Computed values

Within PET-OMat-S (machine-learned potential), spinel CoNi2S4 in No. 227 (at 8 gigapascals) is found to have a volume of 13.9 Å³/atom.

Within PBEsol, SiO2 in I4/mmm (at 6 GPa) is found to have a volume of 16.9 Å³/atom. Experimentally, SiO2 (P3121) at ambient pressure has a volume of 12.58 Å³/atom (diffraction).

W6ZnSiSe6 in No. 174 (at 3 gigapascals) was studied in PET-OMAD-S (machine-learned potential), where its volume equals 17.5 Å³/atom.

Ruddlesden-Popper Sr2SnO4 in No. 139 was studied in PBE, where its volume equals 15.7 Å³/atom.

Within PBE, EuGe2-type BaSi2 ((0001) plane strained biaxially by -1.5%) is found to have a volume of 25.0 Å³/atom. Measurements on unstrained BaSi2 (P-3m1) find a volume of 25.20 Å³/atom (diffraction).

Within r2SCAN, Mg2AuAg in Fm-3m is found to have a volume of 17.6 Å³/atom.

ordered InP0.5Sb0.5 in No. 160 was studied in PBE, where its volume equals 31.3 Å³/atom.

Within PBE, Tl2CdSe2O6 in No. 166 is found to have a volume of 18.0 Å³/atom.

Mn2Al2PbGe in No. 99 was studied in LDA, where its volume equals 15.7 Å³/atom.

SrBi in No. 63 was studied in PET-OMAD-S (machine-learned potential), where its volume equals 35.7 Å³/atom.

PbSiGe2 in Pmm2 (+4.5% uniaxial strain along [100]) was studied in LAK, where its volume equals 28.6 Å³/atom.

Within PBEsol, Ta4WC5 in C2/m is found to have a volume of 10.8 Å³/atom.

ordered Mg0.25Zn0.75O in No. 38 (-1.2% [010] uniaxial strain) was studied in r2SCAN+D3(BJ), where its volume equals 11.7 Å³/atom.

Within PBEsol, VW in No. 141 ((001) plane strained biaxially by -1.5%) is found to have a volume of 14.2 Å³/atom.

rock-salt HfN in Fm-3m was studied in PBE (remark: doubtful), where its volume equals 11.7 Å³/atom. When it is measured, the volume is 11.53 Å³/atom (diffraction).

Within PET-OMat-S (machine-learned potential), Na4Mg2SeS3 in No. 42 is found to have a volume of 26.1 Å³/atom.

Within SevenNet-l3i5 (machine-learned potential), ordered Sn0.5Si0.5O2 in No. 65 is found to have a volume of 10.1 Å³/atom.

Hf2ZrS3Se3 in P3m1 (+0.75% biaxial strain in the (0001) plane) was studied in r2SCAN+D3(BJ), where its volume equals 24.0 Å³/atom.

Co4NiSi10 in No. 71 ((001) plane strained biaxially by -1.6%) was studied in r2SCAN, where its volume equals 12.3 Å³/atom.

CdZnSSe in No. 26 (-1.2% [010] uniaxial strain) was studied in MACE-MPA-0 (machine-learned potential), where its volume equals 24.8 Å³/atom.

W2Mo2Se7Te in No. 8 ((100) plane strained biaxially by +1.5%) was studied in r2SCAN+rVV10, where its volume equals 21.8 Å³/atom.

SbBP2 in No. 115 was studied in r2SCAN, where its volume equals 18.1 Å³/atom.

Zr2SnGeO8 in Cmm2 was studied in PET-MAD-S 1.6 (machine-learned potential), where its volume equals 11.7 Å³/atom.

CrCuSeTe in No. 156 was studied in MACE-MPA-0 (machine-learned potential), where its volume equals 19.9 Å³/atom.

Within optB88-vdW, ordered SnS1.25Se0.75 in No. 6 is found to have a volume of 25.1 Å³/atom.

InGaO3 in R32 was studied in LDA, where its volume equals 11.0 Å³/atom. In experiments on InGaO3 (P63/mmc), the volume is 11.42 Å³/atom (diffraction).

Within MACE-MPA-0 (machine-learned potential), YPd2Si2 in No. 139 is found to have a volume of 17.2 Å³/atom.

Cu2InAlO4 in Imm2 (-1% biaxial strain in the (100) plane) was studied in SevenNet-l3i5+D3(BJ) (machine-learned potential), where its volume equals 11.8 Å³/atom.

PdNi3GeSi3 in No. 6 (at 8 gigapascals) was studied in PBE, where its volume equals 12.7 Å³/atom.

VTiSi2 in Cmmm was studied in LAK, where its volume equals 13.8 Å³/atom.

Within PBEsol, Cd2HgF6 in No. 164 is found to have a volume of 13.5 Å³/atom.

Ni was studied in PBEsol, where its volume equals 10.4 Å³/atom. Measurements on it find a volume of 10.94 Å³/atom (diffraction).